Computed values

GaAlSe3 (Cmc21), -1% uniaxial strain along [001]
functional: DD-RSH-CAM
calculated E_gap: 2.09 eV

KBe2BO3F2 (R32), started as R32
functional: HSE06
calculated E_gap: 8.19 eV
experimental value: optical gap 8.43 eV (UV absorption edge)

HfPt2S6 (C2/m)
functional: GLLB-SC
calculated E_gap: 1.38 eV

GaGeTe3 (P-31m)
functional: N12-SX
calculated E_gap: 0.58 eV

Ta3Fe intermetallic (Pm-3n, No. 223)
functional: PBEsol
calculated E_gap: 0.00 eV

zirconium nitride (Zr4N) (Pm-3m, No. 221)
functional: PBEsol
calculated E_gap: 0.00 eV

cubic strontium tin oxide (Pm-3m, No. 221)
functional: r²SCAN
remark: doubtful: two programs disagree under PBEsol
calculated E_gap: 2.15 eV
experimental value: SrSnO3 (Pnma): band gap 3.93 eV

Cs2CeCl6 (dicesium cerium hexachloride) (P-3m1, No. 164)
functional: DD-r2SCANH
calculated E_gap: 5.10 eV

MgGeP2 (I-42d), +1% biaxial strain in the (001) plane
functional: HSE12
calculated E_gap: 2.24 eV
experimental value: unstrained MgGeP2 (sphalerite, F-43m): band gap 2.0 eV

UPd4Sn intermetallic (F-43m, No. 216)
functional: HSE06
calculated E_gap: 0.00 eV

stannite Cu2ZnGeSe4 (I-42m), +1% uniaxial strain along [110]
functional: HISS+SOC
calculated E_gap: 1.29 eV
experimental value: unstrained Cu2ZnGeSe4 (phase not stated): band gap 1.63 eV (direct)

Pd2Ge (P63/mmc), on the lattice of Pd2Sn
functional: r²SCAN
calculated E_gap: 0.00 eV

MgTaCo2 intermetallic (Fm-3m, No. 225), at the lattice parameters of MgZrCo2
functional: r2SCAN+SOC
calculated E_gap: 0.00 eV

hafnium zirconium vanadium nitride (HfZrV6N8) (Fmmm, No. 69)
functional: PBEsol
calculated E_gap: 0.00 eV

Pt2CoAl2 intermetallic (I4/mmm, No. 139), at the lattice parameters of Ru2CoAl2
functional: TASK
calculated E_gap: 0.00 eV

Ba2CaS3 (P-3m1)
functional: r2SCAN+D3(BJ)
calculated E_gap: 2.44 eV